Simulation summary

Crystal; Space group; Case; Method; Remark; Theoretical smallest direct gap [eV]; observed
ordered Mg0.5Zn0.5O; P3m1; at 1.5 GPa; PBEsol+U; -; 2.177; Mg0.5Zn0.5O (alloy, P63mc): band gap 4.5 eV (film)
KH; Fm-3m; -; GW (G0W0 from PBE); -; 6.102; -
Br1 I1 Sn1; -; 2D slab; HSE06@PBE; -; 3.329; -
Al5 In1 P6; Pmm2; -; HSE06@PBE; -; 2.130; -
zinc silicon nitride (ZnSiN2); P3m1; at 5 GPa; GW (G0W0 from PBE); -; 2.206; -
Pb8 S6 Se1 Te1; R-3m; -1.5% uniaxial strain along [0001]; DFT (PBE); -; 0.490; -
cubic ZrO2; Fm-3m; -; PBE0@PBE; -; 6.448; ZrO2 (monoclinic, P21/c): smallest direct gap 5.3 eV (electron energy loss spectroscopy)
GeSc2Se2Te2; I-4m2; -3.6% biaxial strain in the (001) plane; DFT (LDA); doubtful: the gap is so narrow that the bands may be crossed or inverted; 0.284; -